PBE predicts that CrHO2 [Pnnm] has a maximum atomic magnetic moment μ_max of 2.35 Bohr magnetons, a magnetisation μ0M of 0.00 T and a ferromagnetic stabilization energy relative to the lowest competing magnetic order of -27 meV per magnetic atom.
r2SCAN+rVV10 gives Co2CsSe2 [I4/mmm] (remark: the magnetic order is undecided) a maximum atomic magnetic moment μ_max of 2.22 Bohr magnetons, a magnetisation μ0M of 0.00 T, a Fermi-level spin polarization magnitude of 0.0 % and a ferromagnetic stabilization energy relative to the lowest competing magnetic order of -1 meV per magnetic atom. Experiment gives it an ordered moment of 0.52 μB (single crystal, for Co, SQUID-VSM magnetisation).
PBE+U gives CsMnO4V [R-3m] a maximum atomic magnetic moment μ_max of 3.98 Bohr magnetons, a magnetisation μ0M of 0.00 T and a ferromagnetic stabilization energy relative to the lowest competing magnetic order of -16 meV per magnetic atom.
r2SCAN predicts that Na5Co2S4Br [I4mm] has a maximum atomic magnetic moment μ_max of 2.27 Bohr magnetons, a magnetisation μ0M of 0.00 T and a ferromagnetic stabilization energy relative to the lowest competing magnetic order of -135 meV per magnetic atom.